Hf3Zn2Ga10Al [C2]
functional: r2SCAN+rVV10
bulk elastic modulus: 103 GPa

LaSc7Cr8Te8O48 [P-1]
functional: r2SCAN+U
bulk elastic modulus: 171 GPa

CaGe2 [P-3m1]
functional: r2SCAN+rVV10
bulk elastic modulus: 58 GPa

Y2Sc2O [P4/mmm]
functional: r2SCAN meta-GGA
bulk elastic modulus: 69 GPa

La2CCl [R-3m]
functional: r2SCAN meta-GGA
bulk elastic modulus: 68 GPa

CsCd(NO2)3 [R3]
functional: r2SCAN+rVV10
bulk elastic modulus: 39 GPa

alpha-ZrMo2O8
functional: r2SCAN+rVV10
bulk elastic modulus: 35 GPa
lab value: bulk modulus = 17 GPa (α)

corundum-type Tl2O3
functional: r2SCAN meta-GGA
bulk elastic modulus: 130 GPa
lab value: Tl2O3 (Ia-3): bulk modulus = 147 GPa (powder, equation of state)

TiMoTc [Cmcm]
functional: r2SCAN+rVV10
bulk elastic modulus: 238 GPa

Ni2SiO4 spinel
functional: r2SCAN+U
bulk elastic modulus: 224 GPa
lab value: bulk modulus = 227 GPa (spinel, isothermal, K' fixed at 4)

Ta3W2Os [Cmmm]
functional: r2SCAN meta-GGA
bulk elastic modulus: 277 GPa

LiYSi [P-62m]
functional: r2SCAN meta-GGA
bulk elastic modulus: 64 GPa

W13Mo3 [Amm2]
functional: r2SCAN meta-GGA
bulk elastic modulus: 311 GPa

Sr2Pd2Sb [C2/c]
functional: r2SCAN+rVV10
bulk elastic modulus: 64 GPa

MoCoGe [Pnma]
functional: r2SCAN meta-GGA
bulk elastic modulus: 225 GPa

TiTa8 [I4/mmm]
functional: GGA-PBEsol
bulk elastic modulus: 197 GPa